BaLa2Mn6Si6 (I4/mmm, no. 139)
functional: r2SCAN
V/N: 19.5 Å³/atom

Rh8Sb23 (Pm, no. 6), no spin
functional: r2SCAN
V/N: 25.9 Å³/atom

Al2CS (Pna21)
functional: r2SCAN
V/N: 15.2 Å³/atom

BaBe2(BO3)2 (Fddd, no. 70)
functional: r2SCAN
V/N: 10.9 Å³/atom
experiment: volume = 10.89 Å³/atom (diffraction)

Mg8Mn3O11 (R-3m, no. 166)
functional: r2SCAN+U
V/N: 9.8 Å³/atom

GaBO3 (P3_121, no. 152)
functional: HSE06
V/N: 11.2 Å³/atom
experiment: GaBO3 (R-3c): volume = 8.53 Å³/atom (100 K, diffraction)

Mg3Ir4Sn (Pmmm, no. 47)
functional: r2SCAN
V/N: 15.2 Å³/atom

BaScCl5 (C2/c, no. 15)
functional: r2SCAN
V/N: 24.3 Å³/atom